Simulation summary

In the lab, unstrained MoTe2 (P63/mmc) shows a highest zone-centre phonon of 290 cm⁻¹ (micro-Raman). r²SCAN+rVV10 gives α-MoTe₂ (under uniaxial strain of -1.5% in the [11̄00] direction, other dimensions fixed) (remark: without LO-TO splitting) a top optical phonon of 295 cm⁻¹.
DFT-PBEsol predicts that Ti₃Co₂Ir₃ (P6̄2m, #189) (under uniaxial strain of -3.6% in the [0001] direction, other dimensions fixed) (remark: without LO-TO splitting) has a top optical phonon of 294 cm⁻¹.
DFT-HSE06 predicts that In₂B₂AsSb₃ (P4̄m2, #115) (remark: without LO-TO splitting) has a top optical phonon of 541 cm⁻¹.
DFT-PBEsol gives RuB (P6₃/mmc, #194) (remark: without LO-TO splitting) a top optical phonon of 560 cm⁻¹.